DFT results

InRhF6 in C2/m was studied in HSE06 hybrid DFT, where its calculated band gap equals 4.0 eV. SrLa2PtO5 in P4/mbm was studied in HSE06 hybrid DFT, where its calculated band gap equals 3.8 eV. TlCaAsCl6 in P312 was studied in HSE06 hybrid DFT, where its calculated band gap equals 3.7 eV. Within r2SCAN+rVV10, Ba2SnTe4 in P21/c is found to have a calculated band gap of 1.1 eV. Al2GeO in I-42d was studied in r2SCAN meta-GGA, where its calculated band gap equals 0.0 eV. Ac4GaCl5 in Immm was studied in HSE06 hybrid DFT, where its calculated band gap equals 0.0 eV. Cs2MnRhH6 in P-3m1 was studied in HSE06 hybrid DFT, where its calculated band gap equals 0.0 eV. Within HSE06 hybrid DFT, Rb2PbHg2Te4 in C2/m is found to have a calculated band gap of 1.1 eV. BaRhInGe in P4/nmm was studied in HSE06 hybrid DFT, where its calculated band gap equals 0.0 eV. manganese disulfide in C2/m was studied in HSE06 hybrid DFT, where its calculated band gap equals 0.8 eV. As measured, MnS2 (Pa-3) has a band gap of 2.0 eV (approximate value quoted from Zhou et al.). Within HSE06 hybrid DFT, Li2Nb4O11 in C2/m is found to have a calculated band gap of 4.1 eV. Within HSE06 hybrid DFT, C16H18N2Zn in P-1 is found to have a calculated band gap of 2.6 eV. Li2ScCl5 in Cmcm was studied in r2SCAN meta-GGA, where its calculated band gap equals 3.8 eV. LaCu2Al in P63/mmc was studied in r2SCAN meta-GGA, where its calculated band gap equals 0.0 eV. Within HSE06 hybrid DFT, Ba3Y2O5Br2 in I4/mmm is found to have a calculated band gap of 5.2 eV. Ba4ScPu3O12 in Im-3m was studied in r2SCAN meta-GGA, where its calculated band gap equals 0.0 eV.